Simulation summary

vdW-DF3-opt1 gives SnS (tin(II) sulfide) [Imm2] (-2% uniaxial strain along [001]) a volume of 24.1 Å³/atom. Measurements on unstrained SnS (Pnma) find a volume of 24.19 Å³/atom (diffraction). PBEsol predicts that In8N7Sb [P-4m2] has a shear modulus (VRH average) of 40.23 GPa, a polycrystalline Young's modulus (Hill) of 107.7 GPa, an elastic stiffness coefficient c11 of 172.8 GPa, an elastic stiffness coefficient c12 of 66.93 GPa, an elastic stiffness coefficient c13 of 94.76 GPa and an elastic stiffness coefficient c33 of 139.3 GPa.